Simulation summary

At the rev-vdW-DF2 level, cyclodecasulfur (S) shows a cell parameter a of 12.66 Å, a lattice parameter b of 10.15 Å, a c-axis length of 8.171 Å, a crystallographic density Dx of 2.131 g cm⁻³, an average nearest-neighbour interatomic distance of 2.059 Å and a lattice parameter β (conventional cell) of 107.9 degrees. Measurements on S (S8 molecular solid, Fddd) find a density of 2.07 g/cm³ (298 K).
At the r²SCAN level, Ru2NiAl2 (I4mm) (+1.2% axial strain in the [001] direction) shows a cell parameter a of 2.942 Å, a c-axis length of 14.82 Å, a crystallographic density Dx of 8.149 g cm⁻³, an average nearest-neighbour interatomic distance of 2.536 Å, a distance from nickel to the closest atom in its first coordination shell of 2.497 Å and a distance from Ni to its farthest first-shell neighbor of 3.062 Å.
At the r2SCAN+D3(BJ) level, C4H5N3O2 (P1) (under 3 GPa pressure) shows a cell parameter a of 3.528 Å, a lattice parameter b of 5.441 Å, a c-axis length of 6.112 Å, a crystallographic density Dx of 1.853 g cm⁻³, an average nearest-neighbour interatomic distance of 1.169 Å and a distance from hydrogen to the closest atom in its first coordination shell of 1.076 Å. When C4H5N3O2 (P1) is measured, a = 3.898, b = 5.723, c = 6.267 Å (single crystal, 104.8 K, single-crystal X-ray diffraction, on the paper's own axes).
At the r²SCAN level, Sc4RhAu2Ga (R-3m) (under 1.5 GPa pressure) shows a cell parameter a of 4.712 Å, a c-axis length of 22.97 Å, a crystallographic density Dx of 8.418 g cm⁻³, an average nearest-neighbour interatomic distance of 2.818 Å, a distance from gold to the closest atom in its first coordination shell of 2.815 Å and a distance from Au to its farthest first-shell neighbor of 3.398 Å.
At the r²SCAN level, Cu2HfP2 (P-3m1) (-0.5% biaxial strain in the (0001) plane) shows a cell parameter a of 3.763 Å, a c-axis length of 6.156 Å, a crystallographic density Dx of 8.085 g cm⁻³, an average nearest-neighbour interatomic distance of 2.364 Å, a distance from phosphorus to the closest atom in its first coordination shell of 2.292 Å and a distance from P to its farthest first-shell neighbor of 2.652 Å. Measurements on unstrained Cu2HfP2 (P-3m1) find a = 3.799, c = 6.16 Å (powder).
At the r²SCAN level, PtCuPTe2 (Cmc21) (biaxial ε∥ = -2%, (100) plane) shows a cell parameter a of 4.060 Å, a lattice parameter b of 16.99 Å, a c-axis length of 6.127 Å, a crystallographic density Dx of 8.562 g cm⁻³, an average nearest-neighbour interatomic distance of 2.454 Å and a distance from tellurium to the closest atom in its first coordination shell of 2.471 Å.
At the GGA-PBEsol level, delafossite CuInO2 (R-3m) (-0.5% uniaxial strain along [1-100]) shows a cell parameter a of 3.299 Å, a c-axis length of 17.33 Å, a crystallographic density Dx of 6.395 g cm⁻³, an average nearest-neighbour interatomic distance of 1.914 Å, a distance from oxygen to the closest atom in its first coordination shell of 1.825 Å and a distance from O to its farthest first-shell neighbor of 1.825 Å. Measurements on unstrained CuInO2 (delafossite, R-3m) find a = 3.292, c = 17.388 Å.
According to r2SCAN+rVV10, Re2SSeTe2 (P3m1) (remark: doubtful) has a cell parameter a of 3.338 Å, a c-axis length of 26.89 Å and a ⟨d⟩ from the Re site to its 6 NNs of 2.586 Å.
According to r2SCAN+D3(BJ), Co2S (Cmcm) (at 6 GPa) has a cell parameter a of 3.322 Å, a lattice parameter b of 12.99 Å, a c-axis length of 3.492 Å, a crystallographic density Dx of 6.610 g cm⁻³, an average nearest-neighbour interatomic distance of 2.133 Å and a distance from sulfur to the closest atom in its first coordination shell of 2.127 Å.
At the r²SCAN level, AgSn2Se3 (C2/m) (chemically ordered, Immm) shows a cell parameter a of 7.086 Å, a lattice parameter b of 12.33 Å, a c-axis length of 4.128 Å, a crystallographic density Dx of 6.593 g cm⁻³ and an average nearest-neighbour interatomic distance of 2.880 Å.
At the r2SCAN+D3(BJ) level, C4H5F2NO2 (P21/c) (at 1.5 GPa) shows a cell parameter a of 8.967 Å, a lattice parameter b of 5.010 Å, a c-axis length of 10.27 Å, a crystallographic density Dx of 1.981 g cm⁻³, an average nearest-neighbour interatomic distance of 1.176 Å and a distance from carbon to the closest atom in its first coordination shell of 1.084 Å. When C4H5F2NO2 (P21/c) is measured, a = 9.27, b = 5.338, c = 10.816 Å (single crystal, 293 K, single-crystal X-ray diffraction, on the paper's own axes).
According to GGA-PBEsol, Nb2O5 (Pnma) has a cell parameter a of 10.26 Å, a lattice parameter b of 3.786 Å, a c-axis length of 10.02 Å, a crystallographic density Dx of 4.541 g cm⁻³ and an average nearest-neighbour interatomic distance of 1.849 Å. As measured, Nb2O5 (phase not stated) has a density of 4.55 g/cm³.
At the r²SCAN level, Zr2S3 (C2/m) (-1.5% axial strain in the [100] direction) shows a cell parameter a of 6.194 Å, a lattice parameter b of 10.93 Å, a c-axis length of 6.376 Å, a crystallographic density Dx of 4.544 g cm⁻³, an average nearest-neighbour interatomic distance of 2.538 Å and a distance from zirconium to the closest atom in its first coordination shell of 2.530 Å. Experimentally, unstrained Zr2S3 (phase not stated) has a density of 4.29 g/cm³.
At the rVV10 level, Nb5S2 (I4/mmm) shows a cell parameter a of 3.349 Å, a c-axis length of 22.40 Å, a crystallographic density Dx of 6.989 g cm⁻³ and an average nearest-neighbour interatomic distance of 2.656 Å.
At the rVV10 level, TaNb2WTe8 (Imm2) shows a cell parameter a of 3.717 Å, a lattice parameter b of 27.61 Å, a c-axis length of 6.425 Å, a crystallographic density Dx of 7.917 g cm⁻³ and an average nearest-neighbour interatomic distance of 2.809 Å.
According to r²SCAN, In3PAsSb (Pm) (-2.4% uniaxial strain along [100]) has a cell parameter a of 7.410 Å, a lattice parameter b of 4.418 Å, a c-axis length of 10.75 Å, a crystallographic density Dx of 5.399 g cm⁻³, an average nearest-neighbour interatomic distance of 2.618 Å and a distance from antimony to the closest atom in its first coordination shell of 2.765 Å.